DFT results

Formula & Space group & System & Method & Remark & Formation enthalpy [eV/atom] & measured \\
\hline
Hf$_2$N$_2$S & P-3m1, No. 164 & - & PET-OMat-S+D3(BJ) (machine-learned potential) & - & -1.9 & - \\
Hf$_2$ZrGeO$_8$ & Cm, No. 8 & - & SevenNet-0 (machine-learned potential) & - & -3.0 & - \\
HfZr$_2$N$_3$ & Immm, No. 71 & - & DFT-LDA & doubtful: it includes the strain energy of another functional's geometry & -2.2 & - \\
La$_4$N$_3$F$_3$ & P2/m, No. 10 & - & r2SCAN meta-GGA & - & -2.6 & - \\
SrSi2 & P-3m1 & - & PET-OMat-S (machine-learned potential) & - & -0.4 & SrSi2 (I41/amd): formation enthalpy -120.9 kJ/mol (298 K, Knudsen effusion mass spectrometry and weight loss) \\
Sr2NdIn & Fm-3m & - & MACE-MPA-0 (machine-learned potential) & - & 0.0 & - \\
TaNb$_3$VN$_5$ & Cm, No. 8 & - & r2SCAN meta-GGA & - & -1.3 & - \\
In$_3$As$_2$Sb & I-4m2, No. 119 & - & r2SCAN meta-GGA & - & -0.3 & - \\
MnZnO$_2$ & Cm, No. 8 & - & GGA-PBE & doubtful: it includes the strain energy of another functional's geometry & -1.5 & - \\
Au2PtSn & Fm-3m & - & SevenNet-0 (machine-learned potential) & - & 0.0 & - \\
AlBNAs & P3m1, No. 156 & - & DFT-LDA & doubtful: it includes the strain energy of another functional's geometry & -0.1 & - \\
TiTaAl$_4$ & Imma, No. 74 & - & GGA-PBEsol & - & -0.3 & - \\
CeIr$_5$ & P6/mmm, No. 191 & - & r2SCAN+SOC & - & -0.4 & - \\
osbornite (TiN) & - & - & GGA-PBE & - & -1.7 & formation enthalpy -338 kJ/mol (cubic, 298 K) \\
In$_5$As$_4$Sb & Cm, No. 8 & - & GGA-PBEsol & - & -0.2 & - \\
Ge2SbInTe5 & P3m1 & - & PBE+SOC & doubtful: it includes the strain energy of another functional's geometry & -0.1 & - \\
HfTi$_3$O$_8$ & C222, No. 21 & - & GGA-PBE & - & -3.2 & - \\
Ta$_2$Nb$_2$CN$_3$ & I4/mmm, No. 139 & - & GGA-PBEsol & - & -1.0 & - \\
Hf$_3$TiS$_8$ & P-3m1, No. 164 & - & rVV10 & - & -1.6 & - \\
TiPtNi$_2$Si$_4$ & Pm, No. 6 & - & GGA-PBE & doubtful: it includes the strain energy of another functional's geometry & -0.5 & - \\
MgSnSeTe & R3m, No. 160 & - & DFT-LDA & doubtful: it includes the strain energy of another functional's geometry & -0.6 & - \\
MgHfO3 & C2/m & - & revPBE & doubtful: it includes the strain energy of another functional's geometry & -2.8 & - \\
In8P7As & R3 & - & GGA-PBEsol & - & -0.1 & - \\
ScTaO$_4$ & P-4m2, No. 115 & - & GGA-PBEsol & - & -3.2 & - \\
YAl$_2$BN$_4$ & Pm, No. 6 & - & GGA-PBE & - & -1.1 & - \\
Mg2GeZnS4 & P4mm & - & PET-OMAD-S (machine-learned potential) & - & -0.9 & - \\
4H-SiC & P63mc & started as P63mc (form 2) & DFT-LDA & - & -0.3 & formation enthalpy -66.6 kJ/mol (4H) \\
In$_4$Ga$_3$Sb$_6$As & R3m, No. 160 & - & PET-OMat-S (machine-learned potential) & - & -0.1 & - \\
Ba$_2$AlTaO$_6$ & P4/mmm, No. 123 & - & LAK & - & -3.3 & - \\
Sr2ZrIrO6 & P4/mmm & - & GGA-PBE & - & -2.4 & - \\
Zn$_8$SSe$_4$Te$_3$ & P3m1, No. 156 & - & PET-OMat-S (machine-learned potential) & - & -0.6 & - \\
TiNiGeSi & Pmn2$_1$, No. 31 & - & revPBE & - & -0.4 & - \\